cuprite Cu2O by r²SCAN => atomic volume 12.9 Å³ per atom [experiment: volume = 12.96 Å³/atom (diffraction)]
ordered Hf0.5Zr0.5Sn0.5Si0.5O4 (Pmmm, #47) by SevenNet-0 (machine-learned potential) => atomic volume 11.7 Å³ per atom
GaLiSSe (I212121, #24) by PW91 => atomic volume 22.1 Å³ per atom
PbSiGe2 (P3m1, #156), under uniaxial strain of -1.5% in the [0001] direction by r²SCAN => atomic volume 26.0 Å³ per atom
V2SiN2S2 (P-6m2, #187), -2.4% (0001) biaxial strain by MACE-MPA-0 (machine-learned potential) => atomic volume 11.3 Å³ per atom
PbLi3 (Fm-3m, #225) by PBE => atomic volume 19.3 Å³ per atom [experiment: volume = 18.69 Å³/atom (diffraction)]
cubic perovskite BaLiH3 by LDA => atomic volume 11.8 Å³ per atom
Se (Pm-3m, #221) by vdW-DF-cx => atomic volume 23.2 Å³ per atom [experiment: Se (P21/c): volume = 28.47 Å³/atom (173 K, diffraction)]
NiTi7Si8 (Cm, #8), +0.8% (100) biaxial strain by PBE => atomic volume 14.9 Å³ per atom
PdCo (R-3m, #166) by SevenNet-0 (machine-learned potential) => atomic volume 13.5 Å³ per atom
Sn2ScKO6 (Pmm2, #25) by PET-OMat-S (machine-learned potential) => atomic volume 14.0 Å³ per atom
NiHgP2O7 (C2/c, #15) by PBE+U => atomic volume 14.0 Å³ per atom
ordered GeS0.5Se0.25Te0.25 (Pm, #6) by rev-vdW-DF2 => atomic volume 23.7 Å³ per atom
Nb2CSi (R-3m, #166) by PBE => atomic volume 14.3 Å³ per atom
ordered Ge0.25Si0.75 (R3m, #160), +1% (0001) biaxial strain by Tersoff (force field) => atomic volume 21.0 Å³ per atom
Zn4S3Se (P3m1), at 3 GPa by Stillinger-Weber (force field) => atomic volume 20.0 Å³ per atom